Experiment gives P2Se6Sn2 (P21/c) a volume of 25.25 Å³/atom (diffraction). Calculations on P$_2$Se$_6$Sn$_2$ [P2$_1$/c] with optB86b-vdW yield a volume of 25.4 Å³/atom.
Calculations on full-Heusler HfInPd$_2$ with PBE yield a volume of 17.9 Å³/atom.
In experiments on FeNdO3 (Pnma), the volume is 11.82 Å³/atom (293 K, diffraction). Calculations on orthorhombic FeNdO$_3$ with PBEsol yield a volume of 11.6 Å³/atom.
In experiments on BiFeO3 (R3c), the volume is 12.40 Å³/atom (10 K, diffraction). Calculations on R-phase BiFeO$_3$ with B3LYP yield a volume of 13.1 Å³/atom.